First-principles data

Q: What does PET-OMat-S (machine-learned potential) give for a sheet of Pb2SSe (-1% uniaxial strain in its plane, at right angles to a shortest lattice vector) (remark: without LO-TO splitting)?
A: The maximum zone-center phonon frequency (no LO-TO splitting) is 236 1/cm.

Q: What does DFT (PBE) give for CaCdO2 (P4/mmm) (+3.6% biaxial strain in the (001) plane, other dimensions held) (remark: without LO-TO splitting)?
A: The maximum zone-center phonon frequency (no LO-TO splitting) is 366 1/cm.

In the lab, unstrained MoP (P-6m2) shows a highest zone-centre phonon of 409 cm⁻¹ (single crystal, Raman at room temperature).
Task: estimate the DFT (PBE) result for MoP (P-6m2) (-3% equibiaxial strain in (10-10)) (remark: without LO-TO splitting).
Answer: maximum zone-center phonon frequency (no LO-TO splitting) 425 1/cm

In experiments on unstrained GaN (F-43m), the highest zone-centre phonon is 552 cm⁻¹.
Task: estimate the PW91 result for zincblende GaN (F-43m) (-2.4% equibiaxial strain in (110)) (remark: without LO-TO splitting).
Answer: maximum zone-center phonon frequency (no LO-TO splitting) 597 1/cm

Task: estimate the PET-OMAD-S (machine-learned potential) result for Pt8In2Bi (P4/mmm) (remark: without LO-TO splitting).
Answer: maximum zone-center phonon frequency (no LO-TO splitting) 185 1/cm

Task: estimate the PET-OMat-S (machine-learned potential) result for Ba2FeTaO6 (P4/mmm) (remark: not the ground state; without LO-TO splitting).
Answer: maximum zone-center phonon frequency (no LO-TO splitting) 689 1/cm

Task: estimate the MACE-MPA-0 (machine-learned potential) result for alpha-MoB2 (P6/mmm) ([0001]–[11-20] shear strain: +2.25%) (remark: without LO-TO splitting).
Answer: maximum zone-center phonon frequency (no LO-TO splitting) 771 1/cm

Task: estimate the DFT (PBE) result for ordered PbGe0.5Si0.5 (R3m) (remark: without LO-TO splitting).
Answer: maximum zone-center phonon frequency (no LO-TO splitting) 275 1/cm

Task: estimate the r2SCAN meta-GGA result for B2 PtAl (remark: without LO-TO splitting).
Answer: maximum zone-center phonon frequency (no LO-TO splitting) 223 1/cm

Q: What does DFT (PBE) give for GeTaCSn (Pmm2) (remark: without LO-TO splitting)?
A: The maximum zone-center phonon frequency (no LO-TO splitting) is 596 1/cm.

Q: What does PET-OMAD-S (machine-learned potential) give for InAl2 (I4/mmm) (8 GPa) (remark: without LO-TO splitting)?
A: The maximum zone-center phonon frequency (no LO-TO splitting) is 314 1/cm.

Measurements on AlN (F-43m) find a highest zone-centre phonon of 646 cm⁻¹ (film, infrared spectroscopic ellipsometry).
Q: What does DFT (PBE) give for w-AlN (remark: without LO-TO splitting)?
A: The maximum zone-center phonon frequency (no LO-TO splitting) is 706 1/cm.

Q: What does MACE-MPA-0 (machine-learned potential) give for Ni2CoPtAl4 (P4/mmm) (remark: without LO-TO splitting)?
A: The maximum zone-center phonon frequency (no LO-TO splitting) is 352 1/cm.

Q: What does PET-OMat-S (machine-learned potential) give for WNbMo2 (Imm2) (remark: without LO-TO splitting)?
A: The maximum zone-center phonon frequency (no LO-TO splitting) is 268 1/cm.

Q: What does r2SCAN meta-GGA give for hexagonal close-packed Lu (remark: without LO-TO splitting)?
A: The maximum zone-center phonon frequency (no LO-TO splitting) is 130 1/cm.

Task: estimate the PET-OMAD-S (machine-learned potential) result for YScAlN3 (P3m1) (uniaxial [1-100] strain of +2.4%, laterally clamped) (remark: without LO-TO splitting).
Answer: maximum zone-center phonon frequency (no LO-TO splitting) 661 1/cm

Task: estimate the SevenNet-l3i5 (machine-learned potential) result for NaScTi2O6 (I-42m) (remark: without LO-TO splitting).
Answer: maximum zone-center phonon frequency (no LO-TO splitting) 805 1/cm

Q: What does RPBE give for PtPdCl8 (Imm2) (remark: without LO-TO splitting)?
A: The maximum zone-center phonon frequency (no LO-TO splitting) is 336 1/cm.

Q: What does PET-OMat-S (machine-learned potential) give for Mg2Sn3S4Se (Imm2) (remark: without LO-TO splitting)?
A: The maximum zone-center phonon frequency (no LO-TO splitting) is 281 1/cm.

Q: What does DFT (PBEsol) give for SrSi2 (P6/mmm) (remark: without LO-TO splitting)?
A: The maximum zone-center phonon frequency (no LO-TO splitting) is 422 1/cm.

Task: estimate the MACE-MPA-0 (machine-learned potential) result for ordered Ta0.5Nb0.5C (P-6m2) (remark: without LO-TO splitting).
Answer: maximum zone-center phonon frequency (no LO-TO splitting) 479 1/cm

Q: What does DFT (PBEsol) give for ordered Hg0.5Zn0.5S0.5Te0.5 (P3m1) (3 GPa) (remark: without LO-TO splitting)?
A: The maximum zone-center phonon frequency (no LO-TO splitting) is 279 1/cm.

Experimentally, Sb (rhombohedral beta-antimony, R-3m) at ambient pressure has a highest zone-centre phonon of 150.1 cm⁻¹ (Raman microscopy).
Task: estimate the DFT (PBE) result for gray antimony (Sb) (1 GPa) (remark: without LO-TO splitting).
Answer: maximum zone-center phonon frequency (no LO-TO splitting) 142 1/cm

Q: What does MACE-MPA-0 (machine-learned potential) give for Zr2VRu3Si3 (Amm2) (remark: without LO-TO splitting)?
A: The maximum zone-center phonon frequency (no LO-TO splitting) is 405 1/cm.